DFT results

Compound	Symmetry	System	Theory	Remark	Result	experiment
C4H12I4N2	P-1	at 9 GPa	HSE06+D3	-	lattice constant a 5.886 Å; cell length b 6.757 Å; unit-cell parameter c 7.513 Å; density 4.228 g cm⁻³; average distance from each atom to its closest neighbor 1.342 Å; shortest H–neighbor distance in the first coordination shell 1.030 Å	C4H12I4N2 (P-1): a = 6.519, b = 7.495, c = 8.131 Å (single crystal, 295 K, single-crystal X-ray diffraction, on the paper's own axes)
triclinic C9H3BCl4F2N2	No. 2	at p = 1.5 GPa	HISS	doubtful	hole conductivity effective mass (directional harmonic mean) 3.346 m_0	-
In3Al2BAs6	P3m1	-	MACE-MPA-0 (machine-learned potential)	-	elastic tensor component C44 20.20 GPa; Poisson's ratio from the Hill-averaged bulk and shear moduli 0.335; Vickers hardness H_V from an empirical formula 3.558 GPa; polycrystalline P-wave velocity 4.453 km/s; v_t (polycrystal) 2.221 km/s; θ_D from the mean sound velocity 254.1 K	-
triclinic ordered Sn0.375Ge0.625Se	No. 1	-	r²SCAN+rVV10	-	hole conductivity effective mass (directional harmonic mean) 0.394 m_0; relative energy vs. the Cm ordering with 75% heteroatomic pairs -1.139 meV per atom	-
trigonal AlAsSiS	No. 156	-1% (0001) biaxial strain	rev-vdW-DF2	-	hole conductivity effective mass (directional harmonic mean) 0.442 m_0; median energy of optical transitions 4.537 eV; ΔE vs. the undeformed cell 2.068 meV per atom; average in-plane stress (σ_xx + σ_yy)/2 (tensile > 0) -1.448 GPa	-
monoclinic NiCo8Ir2	No. 12	-	SOGGA11	doubtful: it includes the strain energy of another functional's geometry	ΔH_f 0.03 eV per atom	-
orthorhombic NbZrCN	No. 51	+0.5% (001) biaxial strain	HSE	-	calculated band gap 0.00 eV	-
orthorhombic IrFeMg	No. 74	spin-parallel state	DFT-LDA	-	volume per atom 14.1 Å³/atom	-
tetragonal cobalt monoboride	No. 141	-	r²SCAN-L	doubtful: it includes the strain energy of another functional's geometry	ΔH_f -0.29 eV per atom	-
monoclinic Au5Fe	No. 12	-	EAM (force field)	-	volume per atom 16.0 Å³/atom	-
orthorhombic GaNb	No. 62	-	GGA-PBEsol	-	VRH shear modulus G 93.73 GPa; VRH-averaged elastic modulus E 237.6 GPa; ω_max(Γ) of the simulation cell 294.7 cm^-1; Poisson's ratio from the Hill-averaged bulk and shear moduli 0.268; polycrystalline P-wave velocity 5.960 km/s; v_t (polycrystal) 3.358 km/s	-
orthorhombic Cu5Ni	No. 65	at p = 2.5 GPa	DFT-LDA	-	density of states within about 0.2 eV of the Fermi energy 0.369 states/eV per atom	-
rhombohedral Pb4N2HCl	No. 166	-	PET-OMAD-S (machine-learned potential)	-	K_0 49 GPa	-
orthorhombic V3B4	No. 71	at p = 4 GPa	r²SCAN-L	-	calculated band gap 0.00 eV	-
monoclinic TaCd2N3	No. 12	+2.4% [100] uniaxial strain	M05	-	calculated E_g (direct) 2.954 eV	-
HfIrSb	P42/mmc	-	GGA-PBEsol	-	density of states within about 0.4 eV of the Fermi energy 0.555 states/eV per atom; energy relative to the F-43m ordering 353.8 meV per atom	-
trigonal Pt4NbS6Se4	No. 156	+2.4% [11-20] uniaxial strain	rev-vdW-DF2	-	volume per atom 19.7 Å³/atom	-
magnesium aluminate spinel	-	+1.5% [111] uniaxial strain	r²SCAN	doubtful: the k-mesh, or the interpolation on it, may be too coarse	energy at which optical absorption first reaches 10 per micrometre 6.631 eV	-
Zr2CrWTa4C8	P-1	-3% biaxial strain in the (001) plane	r²SCAN	-	lattice constant a 5.330 Å; cell length b 6.146 Å; unit-cell parameter c 6.391 Å; density 11.88 g cm⁻³; average distance from each atom to its closest neighbor 2.154 Å; shortest Ta–neighbor distance in the first coordination shell 2.119 Å	-
orthorhombic Al2Mn3Ge	No. 65	-	PET-OMat-S (machine-learned potential)	without LO-TO splitting	top zone-centre optical mode 352 cm^-1	-
monoclinic CdSn2O2I2	No. 12	-	rVV10	-	hole conductivity effective mass (directional harmonic mean) 0.966 m_0; VRH shear modulus G 14.09 GPa; VRH-averaged elastic modulus E 36.46 GPa; Poisson's ratio from the Hill-averaged bulk and shear moduli 0.294	-
NbWTe4	-	sheet, +1% uniaxial strain in its plane, at right angles to a shortest lattice vector	PET-OMAD-S (machine-learned potential)	-	ΔE vs. the undeformed cell 0.683 meV per atom; 2D uniaxial stress σ (positive in tension) 0.591 N/m	-
orthorhombic aluminum tetraoxycarbide	No. 36	+1% (001) biaxial strain	GGA-PBEsol	-	volume per atom 12.6 Å³/atom	unstrained Al4CO4 (Cmc21): volume = 12.46 Å³/atom (diffraction)
Nb2Co2In	P4/mbm	+3% uniaxial strain along [100], other dimensions held	GAM	-	density of states within about 0.2 eV of the Fermi energy 0.839 states/eV per atom; ΔE vs. the undeformed cell 9.923 meV per atom; σ_uniaxial (tensile > 0) 7.250 GPa	-